Formula, Symmetry, Method, Remark, Calculated bandgap energy [eV], measured
PdTlI₂Br₆, P1, HSE06, -, 0.9, -
UK₂Cl₅, Pnma, HSE06, -, 3.2, -
Co₄Mn₃Si, I4/mmm, r²SCAN, -, 0.0, -
IrVSi, P-6m2, r²SCAN, -, 0.0, -
O, Fmmm, HSE06, -, 4.4, -
Mo₃W₂Ta₃, Immm, r²SCAN, -, 0.0, -
Sn₂Te₃, P-1, HSE06, -, 0.4, -
Ti₃FeCu₂S₈, R-3m, r²SCAN, -, 0.0, -
ThPuBr6, R-3, HSE06, -, 1.3, -
NbTlLi₆O₆, R-3m, HSE06, -, 4.6, -
K₃TlSe₂O₆, P-3, HSE06, -, 4.4, -
titanium monoselenide, Pnma, HSE06, -, 0.0, -
MgBF₅, C2/c, HSE06, -, 9.9, -
Al₄La₅, C2/m, r²SCAN, -, 0.0, -
K2HgNpS4, P2/m, HSE06, -, 1.6, -
Rb3AgCo2Cl8, P-3m1, HSE06, -, 4.0, -
AuPuF6, P-1, HSE06, -, 2.5, -
C₄H₆Mn₂O₆, P2₁/c, HSE06, -, 4.6, -
C₁₈H₁₂F₄, P-1, HSE06, -, 2.2, -
Cu₂BiPrO₂Se₂, P4mm, HSE06, 4f levels left out, 1.1, -
SnNiSe, P2₁3, r²SCAN, -, 0.0, -
BiSrK, Pnma, r²SCAN+rVV10, -, 1.2, -
Zn₃MgF₈, Cm, HSE06, -, 6.6, -
CdMnH2Cl8, C2/m, HSE06, -, 1.9, -
Rb₃InSi₅O₁₄H₂, Cc, HSE06, -, 6.1, -
Zr₆BeBa₃Cl₁₈, R-3c, HSE06, -, 1.7, -
NaH₃As₂O₇, C2/m, r²SCAN, -, 4.3, -
NaAlTaP₃O₁₂, R3c, r²SCAN, -, 4.0, -
Pd₃MnTi₄, P4/mmm, r²SCAN, -, 0.0, -
InGeTaO6, P-31c, HSE06, -, 4.8, -
silver fluoride, P6₃/mcm, HSE06, -, 1.7, AgF (Fm-3m): band gap = 2.8 eV (4.8 K)
TmErF₆, Fm-3m, HSE06, 4f levels left out, 9.3, -